First-principles data

Formula, Space group, System, Method, Remark, Result, experimental value
NaNCO, R3m, "substitutional Mg impurity at the Na site, 12.5% Mg doping", PBEsol, -, calculated widest band gap in the vicinity of the Fermi level 4.287 eV; calculated E_LUMO − E_HOMO 0.000 eV, -
Ta3NbO10, Amm2, "neutral Ta vacancy (site 1 of 3), 28-atom cell", HSE06, -, calculated widest band gap in the vicinity of the Fermi level 0.655 eV; calculated E_LUMO − E_HOMO 0.370 eV; total magnetization of the cell 5 Bohr magnetons; maximum spin magnetic moment on a single atom 0.906 Bohr magnetons, -
LiHS, Pmc2_1, -, HSE06@PBE, -, calculated widest band gap in the vicinity of the Fermi level 4.530 eV; calculated E_LUMO − E_HOMO 4.530 eV, -
ordered Hf0.5Zr0.5Ge0.5Si0.5O4, I-4, -, mBJ, -, calculated widest band gap in the vicinity of the Fermi level 5.538 eV; calculated E_LUMO − E_HOMO 5.538 eV, -
ordered Mg0.5Zn0.5O, P3m1, "neutral antisite Zn on the Mg sublattice (site 2 of 2), simulation box of 32 atoms", HSE06@PBE, -, calculated widest band gap in the vicinity of the Fermi level 3.362 eV; calculated E_LUMO − E_HOMO 3.362 eV, "Mg0.5Zn0.5O (alloy, P63mc): band gap = 4.5 eV (film)"
NaSb, P21/c, -, RPBE, "doubtful: the k-points may have missed a band edge, or a crossing of bands", calculated widest band gap in the vicinity of the Fermi level 0.490 eV; calculated E_LUMO − E_HOMO 0.490 eV, band gap = 0.82 eV
greenockite (CdS), -, "neutral Cd-site vacancy, simulation box of 36 atoms", LDA, "doubtful: the moment doesn't fit the electron count, so bands are partly filled on this k-mesh", calculated widest band gap in the vicinity of the Fermi level 1.187 eV; calculated E_LUMO − E_HOMO 0.000 eV, undoped CdS (P63mc): band gap = 2.4 eV (295 K)
cobalt blue (CoAl2O4), -, "substitutional Mn impurity at the Co site, site fraction 1/4", LDA+U, -, calculated widest band gap in the vicinity of the Fermi level 2.489 eV; calculated E_LUMO − E_HOMO 2.489 eV, "CoAl2O4 (Fd-3m): band gap = 3.9 eV (powder, nanostructure, diffuse reflectance)"
theta-Al2O3, -, "neutral F at an interstitial site, simulation box of 30 atoms", PBE, -, calculated widest band gap in the vicinity of the Fermi level 4.443 eV; calculated E_LUMO − E_HOMO 0.000 eV, "undoped Al2O3 (θ, C2/m): band gap = 7.4 eV"
Al6Te2SSe3, -, freestanding sheet, HSEsol, -, calculated widest band gap in the vicinity of the Fermi level 2.608 eV; calculated E_LUMO − E_HOMO 2.608 eV, -
ordered Sn0.5Ge0.5O2, Cmmm, -, PBE0+D3(BJ), -, calculated widest band gap in the vicinity of the Fermi level 3.577 eV; calculated E_LUMO − E_HOMO 3.577 eV, -
AlBN2, P3m1, "neutral antisite B on the Al sublattice, simulation box of 36 atoms", r2SCAN, -, calculated widest band gap in the vicinity of the Fermi level 4.879 eV; calculated E_LUMO − E_HOMO 4.879 eV, -